| formula | space group | case | functional | cell volume per atom [Å³/atom] | experiment |
|---|---|---|---|---|---|
| BaSrZr3O8 | Cm | - | r2SCAN+rVV10 | 15.8 | - |
| wurtzite indium(III) arsenide | P63mc, No. 186 | - | GFN1-xTB (tight binding) | 28.1 | InAs (F-43m): volume = 27.79 Å³/atom (diffraction) |
| Al7Ni5 | Pmm2, No. 25 | - | SevenNet-l3i5 (machine-learned potential) | 13.2 | - |
| Bi3MnSc5 | P63/mcm, No. 193 | - | DFT (PBE) | 22.9 | - |
| C14H14N4O6 | P-1, No. 2 | under 0.5 GPa pressure | HSE06+D3 | 8.7 | C14H14N4O6 (P-1) at ambient pressure: volume = 9.09 Å³/atom (100 K, diffraction) |
| AlCuNd | P-62m, No. 189 | - | PET-OMat-S (machine-learned potential) | 20.7 | - |
| CoCr | P4/mmm, No. 123 | - | DFT (PBEsol) | 10.5 | - |
| BiO6ScTi2 | I4mm, No. 107 | - | r2SCAN meta-GGA | 14.8 | - |